zinc-blende SiGe (F-43m), (110) surface, 3.9 Å film, hydrogen-capped by DFT-LDA → electron affinity (EA) 3.03 eV
rhombohedral KH3F4 (R-3c, no. 167), neutral F vacancy defect (Vac_F) (next to 3 H), 32-atom host supercell by GGA-PBE → total spin magnetic moment of the cell 1.001 μB, largest single-site spin moment (m_max) 0.065 μB
wurtzite indium(III) antimonide, (11-20) facet, 9.2 Å slab by GGA-PBE → electron affinity (EA) 3.70 eV; vs experimental value: InSb (cubic, F-43m): electron affinity = 4.59 eV
HgPd, (110) film, about 11 Å thick, with iron in place of the outermost mercury by GGA-PBE → net magnetization 0.73 μB/atom
tetragonal Co2Sb (P4/nmm, no. 129), (100) facet, 5.6 Å slab by PET-OMat-S (machine-learned potential) → surface energy per unit area 1.21 J m-2
In2AlAs2Sb (Imm2), (100) surface, 4.4 Å film by SCAN → ionization potential (IP) 5.29 eV
hexagonal FeNi (P-6m2, no. 187) by GGA-PBE → volume 11.3 A^3/atom; vs experimental value: FeNi (P4/mmm): volume = 11.49 Å³/atom (diffraction)
orthorhombic Sc2InN3 (Immm, no. 71), (001) facet, 9.6 Å slab by optB88-vdW (remark: doubtful: it includes the strain energy of another functional's geometry) → surface energy per unit area 2.84 J m-2
monoclinic AlZnIr4B4 (C2/m, no. 12), (110) facet, 11.3 Å slab by r²SCAN (remark: doubtful: it includes the strain energy of another functional's geometry) → surface energy per unit area 2.51 J m-2
BaSi (Cmcm), (001) surface, 22.5 Å film by rSCAN (remark: doubtful: it includes the strain energy of another functional's geometry) → surface energy per unit area 0.47 J m-2
monoclinic GaAl2In3P3As3 (Cm, no. 8), (010) facet, 18.4 Å slab by PET-OMAD-S (machine-learned potential) → surface energy per unit area 0.73 J m-2
tetragonal ordered Ga0.5Al0.5P (P-4m2, no. 115), neutral P vacancy defect (Vac_P), 32-site supercell, all Δμ = 0 relative to the elemental phases by GGA-PBE → defect formation enthalpy ΔH_f 3.84 eV
cubic sodium tantalum oxide by DFT-LDA → volume 12.1 A^3/atom; vs experimental value: volume = 12.15 Å³/atom (diffraction)
Ge2SSe (Pmc21), sheet, 1 layer by rev-vdW-DF2 → average nearest-neighbour interatomic distance 2.468 Å, separation of the outermost nuclei along the surface normal 2.503 Å, a-axis lattice constant 3.830 Å, unit-cell parameter b 4.289 Å
WC-type NbN (P-6m2), (11-20) surface, 5.9 Å film by optB88-vdW → work function 4.36 eV; vs experimental value: NbN (phase not stated): work function = 3.92 eV
alpha-gallium(III) oxide, (0001) facet, 13.4 Å slab by GGA-PBEsol → surface energy per unit area 1.10 J m-2
monoclinic ordered Ge1.5Si1.5N4 (Pm, no. 6) by HSE06@PBE → theoretical largest gap near E_F 4.679 eV, theoretical energy separation between the highest filled and lowest empty states 4.679 eV
rhombohedral germanium monotelluride, (11-20) facet, 12.7 Å slab by GGA-PBE → electron affinity (EA) 4.09 eV; vs experimental value: GeTe (R3m): electron affinity = 4.2 eV (2e+20 carriers per cm³, from Al-Al2O3-GeTe junction, tunnelling)
MgCdZnO3 (P21/m) by r²SCAN → minimum distance between any two atoms 2.085 Å
wurtzite aluminum nitride, (10-10) facet, 16.2 Å slab by vdW-DF-cx → electron affinity (EA) 2.86 eV; vs experimental value: AlN (wurtzite, P63mc): electron affinity = 1.9 eV (298 K)
hexagonal molybdenum mononitride (P6_3/mmc, no. 194), neutral N vacancy defect (Vac_N), 32-atom host supercell by r²SCAN → mean radial displacement of the defect's first coordination shell (positive outward) -0.009 Å, maximum change in position of a host atom 0.058 Å
orthorhombic BaSbBr (Fdd2, no. 43) by PET-OMat-S+D3(BJ) (machine-learned potential) (remark: without LO-TO splitting) → highest-frequency Γ mode without LO–TO splitting 115 cm-1
cubic ordered Zn0.25Hg0.75S (P-43m, no. 215) by PET-OMat-S (machine-learned potential) → mixing enthalpy with respect to F-43m HgS and F-43m ZnS 11.96 meV/atom
monoclinic SnMo2TiS8 (C2/m, no. 12) by r²SCAN → ΔH_f -0.78 eV/atom
monoclinic ordered InSe0.75S0.25 (C2/m, no. 12), sheet, 1-layer by PBE+D3(BJ) (remark: doubtful) → ionization potential (IP) 6.05 eV
calcium molybdate, (001) film, about 8 Å thick, with sulfur in place of the outermost oxygen by GGA-PBEsol → electron affinity (EA) 4.86 eV
CdHgS2 (R3m), I substituting for S (next to 1 Cd and 3 Hg), 1 in 14 by GGA-PBE → substitution energy 0.26 eV
orthorhombic Sn8AuPd (C222, no. 21) by GGA-PBEsol → ΔH_f -0.21 eV/atom
monoclinic VTiTe4 (P2/m, no. 10), sheet, 1-layer by LDA (VWN) → net magnetization 0.16 μB/atom
triclinic Si5C7 (P1, no. 1) by GGA-PBE → bulk modulus 189 GPa
zincblende gallium(III) nitride, (110) facet, 9.5 Å slab by PW91 (remark: doubtful: it includes the strain energy of another functional's geometry) → surface energy per unit area 1.77 J m-2
cubic ordered InSb0.75P0.25 (P-43m, no. 215) by DFT-LDA (remark: doubtful) → transverse acoustic velocity v_T in polycrystalline form 1.885 km/s, θ_D from the mean sound velocity 199.5 K